| Compound | Symmetry | Case | experiment | Functional | Remark | Volume [Å³/atom] |
|---|---|---|---|---|---|---|
| ordered Hf0.5Zr0.5O2 | Pc | +0.75% biaxial strain in the (100) plane | - | PET-OMAD-S (machine-learned potential) | - | 11.6 |
| IrNiRuSi6 | Imm2 | - | - | DFT (PBEsol) | - | 14.3 |
| In5N2As3 | C2 | -1% biaxial strain in the (001) plane | - | DFT (PBEsol) | - | 21.9 |
| CoCuAl3 | P3m1 | +1% biaxial strain in the (11-20) plane | - | DFT (PBEsol) | - | 14.0 |
| Be3Ti | R-3m | +0.8% uniaxial strain along [11-20] | - | DFT (PBEsol) | - | 10.1 |
| Al2GaN3 | P3m1 | - | - | CHGNet 0.3.0 (machine-learned potential) | - | 11.0 |
| CdSiAs2 (cadmium silicon arsenide) | R3m | - | - | DFT (PBEsol) | - | 24.5 |
| BaZrPI | R3m | -0.8% biaxial strain in the (10-10) plane | - | PET-OMAD-S (machine-learned potential) | - | 27.4 |
| beta-CrPO4 | Cmcm | - | CrPO4 (Imma): volume = 11.74 Å³/atom (diffraction) | SevenNet-0 (machine-learned potential) | not the ground state | 10.8 |
| TiSiC2 | P-4m2 | - | - | r²SCAN+rVV10 | - | 11.7 |
| SrCaRu2O6 | I-42m | +1.5% biaxial strain in the (100) plane | - | MACE-MPA-0 (machine-learned potential) | - | 12.3 |
| HfIn | Pm-3m | - | - | DFT (PBEsol) | - | 21.1 |
| MoNiSi | F-43m | - | - | DFT (PBEsol) | - | 14.2 |
| orthorhombic platinum monogermanide | - | - | volume = 16.14 Å³/atom (diffraction) | DFT (PBEsol) | - | 16.2 |
| LiNaBr2 | P4/mmm | - | - | DFT (PBE) | - | 23.9 |
| ordered Si0.125Ge0.875 | Pmm2 | +1% biaxial strain in the (001) plane | - | GFN1-xTB (tight binding) | - | 24.3 |
| CaLaCo2O6 | Fm-3m | - | - | DFT (PBEsol) | - | 10.5 |
| BaS (barium sulfide) | P63/mmc | +0.8% uniaxial strain along [1-100] | unstrained BaS (Fm-3m): volume = 32.58 Å³/atom (diffraction) | PET-OMat-S (machine-learned potential) | - | 34.0 |
| GaAl2As2Sb | Cm | - | - | DFT (PBE) | - | 25.6 |
| Li2PbNb2O7 | I4/mmm | - | - | DFT (PBE) | - | 12.4 |
| LiInO2 | I41/amd | +1.2% biaxial strain in the (100) plane | - | DFT (PBEsol) | - | 11.1 |
| rorisite (CaFCl) | - | +1.2% biaxial strain in the (100) plane | unstrained CaFCl (P4/nmm): volume = 17.23 Å³/atom (diffraction) | DFT (PBE) | - | 18.0 |
| SrLa | Cmmm | - | - | DFT (PBEsol) | - | 41.5 |
| Mg2CdZnO4 | Pm | - | - | DFT (PBEsol) | - | 12.9 |